Calculated properties

| crystal | space group | system | method | remark | result | measured |
|---|---|---|---|---|---|---|
| ZrHfSi2O8 | I-4m2, #119 | uniaxial strain ∥ [100]: +2.4% | DFT (PBE) | - | mean atomic volume 11.3 Å3/atom | - |
| V2TiHfO8 | Imm2, #44 | +1.6% biaxial strain parallel to (001) | HSE06 hybrid DFT | - | highest spin magnetic moment among all atomic sites 0.789 μ_B | - |
| AlBN2 | R3m, #160 | +1% biaxial strain parallel to (0001) | DFT (PBE) | - | E_strained − E_unstrained 2.707 meV per atom; avg. in-plane stress (+ = tension) 5.330 GPa | - |
| MoW2NbS8 | P3m1, #156 | - | PBE+D3(BJ) | - | ΔH_f -1.02 eV per atom | - |
| CoWSi2 | P4/mmm, #123 | - | MACE-MPA-0 (machine-learned potential) | - | ΔH_f -0.15 eV per atom | - |
| Al2PSb | R3m | at 8 GPa | DFT (PBEsol) | - | lattice constant a 3.968 Å; c 19.62 Å; mass density 3.849 g/cc; mean NN distance 2.376 Å; min. Sb–1NN distance 2.520 Å; first-shell Sb bond distance (max.) 2.569 Å | - |
| HfMnO3 | R3c, #161 | +1.5% biaxial strain parallel to (0001) | DFT (PBE) | - | out-of-plane strain normal to (0001) -1.518 % | - |
| marcasite FeS2 | - | - | DFT (PBE) | - | G_VRH 125.5 GPa; aggregate Young's modulus Y (VRH) 293.4 GPa; Poisson's ratio (Voigt–Reuss–Hill average) 0.169; longitudinal wave speed c_L in a polycrystal 8.064 km s⁻¹; S-wave velocity of the polycrystalline material 5.091 km s⁻¹ | FeS2 (pyrite, Pa-3): shear modulus = 125.7 GPa (298 K, Voigt-Reuss-Hill average), Young's modulus = 299.9 GPa, Poisson's ratio = 0.137, longitudinal speed of sound = 8.1 km/s (isotropic polycrystalline average), transverse speed of sound = 5.18 km/s |
| Ga3AlP2As2 | Pmm2 | -1% uniaxial strain along [001] | PET-OMat-S (machine-learned potential) | - | mean atomic volume 22.2 Å3/atom | - |
| Na2KTlF6 | Fm-3m | - | MS2 | - | hole effective mass m_h* harmonically averaged over directions 1.931 m0 | - |
| GaB2N3 | Cmcm | on the lattice of AlB2N3 | r2SCAN+rVV10 | - | hole effective mass m_h* harmonically averaged over directions 0.812 m0 | - |
| HfLaNO2 | Pmma, #51 | - | SevenNet-l3i5 (machine-learned potential) | - | mean atomic volume 14.3 Å3/atom | - |
| ZrHf5N6 | P-6m2, #187 | -3% (0001) biaxial strain, out-of-plane dimension fixed | LAK | - | computed VBM–CBM gap 0.00 eV | - |
| hexagonal GaTe | P63/mmc, #194 | - | PBE+D3(BJ) | without LO-TO splitting | highest optical phonon frequency at Γ 287 cm-1 | GaTe (P63/mmc): highest zone-centre phonon = 287 cm⁻¹ (by Raman spectroscopy, on a film) |
| Mn3B | Cmcm, #63 | - | MACE-MPA-0 (machine-learned potential) | - | K_0 225 GPa | - |
| TaSr2ScO6 | Pmm2, #25 | - | HSE06 hybrid DFT | - | computed lowest direct band-gap energy E_dir 3.032 eV | - |
| GaCuBS4 | I-4, #82 | - | MACE-MPA-0 (machine-learned potential) | - | K_0 50 GPa | - |
| Al3As2Sb | I-4m2, #119 | - | SevenNet-l3i5 (machine-learned potential) | without LO-TO splitting | highest optical phonon frequency at Γ 354 cm-1 | - |
| TiHfS2Se2 | - | ultrathin sheet, in-plane ε_xx = ε_yy = -0.8% | HSE03 | - | IP 5.94 eV | - |
| SbTaS2Se2 | P-6m2, #187 | uniaxial strain ∥ [11-20]: +0.5% | PBE+D3(BJ) | - | DOS within ~0.2 eV of E_F 0.604 states/eV per atom; E_strained − E_unstrained 0.195 meV per atom; σ_uniaxial (tensile > 0) 0.568 GPa | - |
| PbGeTi2O6 | P4/mmm, #123 | at the lattice parameters of PbGeHf2O6 | DFT (PBEsol) | - | mean NN distance 2.193 Å; ⟨d_NN⟩ (Ti site, 6-fold coordination) 2.045 Å | - |
| cubic SrZrO3 | Pm-3m | - | rev-vdW-DF2 | - | frequency of the lowest Γ-point optical mode (negative values denote imaginary frequencies) -61.77 cm-1 | - |
| MgNaAs | P4/nmm, #129 | -1.5% [100] uniaxial strain, lateral dimensions fixed | HSE06 hybrid DFT | - | computed VBM–CBM gap 1.79 eV | - |
| defect chalcopyrite CdGa2Se4 | I-4 | +2% biaxial strain in the (110) plane | r2SCAN meta-GGA | - | hole effective mass m_h* harmonically averaged over directions 0.378 m0; E_strained − E_unstrained 4.610 meV per atom; avg. in-plane stress (+ = tension) 1.499 GPa | - |